DFT results

1. SnS2 (tin(IV) sulfide), two-dimensional (2D) nanosheet: r2SCAN computed band-gap energy 2.0 eV
2. NiPd9Sb2 (P4/mmm): mBEEF total magnetic moment per atom 0.2 μ_B/atom
3. TaSe2 (R3m), at 6 GPa: r²SCAN+D3(BJ) elastic modulus C13 32.50 GPa, elastic modulus C33 128.9 GPa, elastic modulus C44 29.67 GPa, νH 0.268
4. CuSc2GeO5 (P3m1): rev-vdW-DF2 mean density of states in a window of roughly ±0.2 eV centred on EF 0.447 states/eV per atom, spin polarization near EF -6.04 %, highest spin moment of any atom 0.221 Bohr magnetons
5. Al3Co3W2 (P4mm): PBEsol+DMFT max. long-lived d moment (PM state) 0.293 Bohr magnetons, max. d-shell μ_inst 1.479 Bohr magnetons, quasiparticle mass enhancement 1.358
6. Fe12GaGe3 (Imm2), no spin: SOGGA mean density of states in a window of roughly ±0.4 eV centred on EF 1.987 states/eV per atom
7. CoTi2 (I4/mcm): r2SCAN ΔEf -0.2 eV/atom
8. Al2Ga3N2Sb3 (Cm): PBEsol+D3(BJ) mean density of states in a window of roughly ±0.2 eV centred on EF 0.135 states/eV per atom
9. LuI3O9 (P21/c), on the lattice of EuI3O9: r2SCAN Hill-averaged shear modulus GH 24.65 GPa, Young's modulus (Voigt–Reuss–Hill average) 55.32 GPa, νH 0.122, longitudinal wave speed cL in a polycrystal 3.117 km/s, S-wave velocity of the polycrystalline material 2.045 km/s
10. C2H5N11O2 (P-1), at 1.5 GPa: r²SCAN+D3(BJ)-ATM average volume per atom 9 Å3/atom; vs measured: C2H5N11O2 (P-1) at ambient pressure: volume 10.44 Å³/atom (153 K, diffraction)
11. BaSrSbCl (R3m): PBEsol B0 23 GPa
12. gamma''-NbNi3 (I4/mmm), +1.5% biaxial strain in the (001) plane, other dimensions held: PBEsol mean density of states in a window of roughly ±0.2 eV centred on EF 0.435 states/eV per atom, mean carrier speed at the Fermi energy 3.911 10⁵ m/s, energy relative to the unstrained structure 7.724 meV per atom, half-trace of the in-plane stress tensor (compression negative) 7.305 GPa
13. Sn2Co4Y2La (C2/m): r2SCAN ΔEf -0.3 eV/atom
14. CH7Ga3O (P-1): HSE06+BSE lowest direct exciton binding energy 1.025 eV, energy of the lowest optically active exciton 2.884 eV, index of refraction n at a wavelength of 589 nm accounting for electron-hole attraction 2.248
15. Zn2Ir3 (R-3m): PET-OMat-S (machine-learned potential) lowest optical-branch frequency at the BZ center (negative for an imaginary mode) 42.95 1/cm
16. cubic CaSiO3 perovskite (Pm-3m), -1.5% biaxial strain in the (001) plane: PBEsol computed Eg (direct) 5.348 eV